Simulation summary

crystal, symmetry, case, theory, remark, result, observed
ILi, "P4/nmm, #129", -, r2SCAN+D4, -, ρ_calc 4.02 g/cm3, "ILi (Fm-3m): density 4.061 g/cm³ (single crystal, 298 K)"
Be4C5Hf3, "R-3m, #166", -, DFT (r2SCAN), -, "electrical resistivity due to phonon scattering at 300 K in the direction of highest conductivity, calculated with r²SCAN 11.79 uOhm cm; ratio of the largest to the smallest principal resistivity calculated with r2SCAN 2.64; r2SCAN electron-phonon resistivity at 77 K in the Ziman approximation 0.96 uOhm cm; phonon-limited temperature coefficient of resistivity α (r2SCAN, 300 K) 0.538 % per K; Drude mean free time of electrons at 300 K from the r2SCAN functional 27.9 fs; intraband plasma energy at the r2SCAN level 3.43 eV", -
C2Mo2Ti, "P-3m1, #164", -, DFT (r2SCAN), -, bulk modulus K 283 GPa, -
AgCdAlTeSe2, C2221, "gap: HSE06, wavelength: 248, period: 100, width: 30, height: 150", an index that was given by hand, with an index that was given by hand, WGP extinction ratio at 248 nm 63.7 dB; film n at 248 nm 2.76; film extinction coefficient at 248 nm 1.61, -
Cu7La6O14Sc, "R-3, #148", -, "r2SCAN, quasi-harmonic to first order", -, "direction-averaged linear expansion coefficient α_L(300 K) computed with the r2SCAN functional 2.7 10⁻⁶/K; mean linear CTE (300–1000 K, r2SCAN) 3.7 10⁻⁶/K; r2SCAN-calculated mean Grüneisen constant at 300 K 0.44; α_V B_T (300 K, r²SCAN) 0.89 MPa/K", -
TaRe2B, I-4, -, "Meep, on r2SCAN", -, WGP extinction ratio at 365 nm 41.0 dB; transmission of the wire grid at 365 nm 63 %, -
Al6Ca6Ga6Hf6La6O48SbSc (11-1) surface, "P1, #1", -, DFT (r2SCAN), -, E_surf 1.4 J m⁻², -
V2O5, P4/n, -, r2SCAN+rVV10, -, modulus of rigidity (G) 39 GPa; Young's modulus of elasticity 87 GPa, -
GaNdO3, "Pnma, #62", -, hybrid DFT (HSE06), -, volume 12 Å^3/atom, volume 11.44 Å³/atom (diffraction)
Be3Br2I4, "Pna21, #33", -, HSE06+D3, -, formation energy per atom -0.8 eV/atom, -
NbO4Ti, "I41md, #109", -, r2SCAN+U, -, formation energy per atom -3.1 eV/atom, -
Ba2S3Zn, "Pnma, #62", -, DFT (r2SCAN), -, calculated electronic band gap 2.4 eV, "band gap 3.18 eV (powder, optical absorption spectrum)"
Si2Sr, "P63/mmc, #194", -, DFT (r2SCAN), -, ρ_calc 3.44 g/cm3; energy above the convex hull of competing phases 38 meV per atom; energy of cohesion 4.10 eV/atom; total density of states (TDOS) at E_F 0.28 per eV per atom, Si2Sr (phase not stated): density 3.35 g/cm³ (cubic)
YMgScS4, Imma, -, DFT (r2SCAN), -, modulus of rigidity (G) 28 GPa; Young's modulus of elasticity 74 GPa, -
D019 Fe3Sn, -, -, DFT (r2SCAN), -, formation energy per atom 0.1 eV/atom, -
HfN7Nb2O3ScTa2, "Cm, #8", -, DFT (r2SCAN), -, formation energy per atom -2.0 eV/atom, -
F3MgO3SnV, "P21, #4", temperature: 300, hybrid DFT (HSE06), -, "relative weight of the four-phonon channel in the scattering of phonons that carry heat, from HSE06-based Boltzmann transport at 300 K 4.3 %; Λ_50 at 300 K (phonon BTE, HSE06) 21.3 nm", -
BBr3Mo8S16, "P-3, #147", -, r2SCAN+rVV10, -, formation energy per atom -0.9 eV/atom, -
MgSb2, I4122, -, r2SCAN+rVV10, -, volume 31 Å^3/atom, -
Be4CuFO4, "R-3m, #166", -, r2SCAN+U, -, volume 8 Å^3/atom, -
LiO5Pd4, "P2/m, #10", -, DFT (r2SCAN), -, ρ_calc 7.20 g/cm3; energy of cohesion 4.07 eV/atom; total density of states (TDOS) at E_F 0.313 per eV per atom, -
In4Al2S9, P63cm, carriers: electrons, "HSE06 with spin-orbit coupling where it matters, at 300 K", -, electron density-of-states effective mass (HSE06) 1.74 m_e, -
AgGa3 (111) surface, "Pm-3m, #221", -, r2SCAN+rVV10, -, E_surf 0.5 J m⁻², -
Ga2Se5, "Pnn2, #34", -, hybrid DFT (HSE06), -, calculated electronic band gap 1.9 eV, -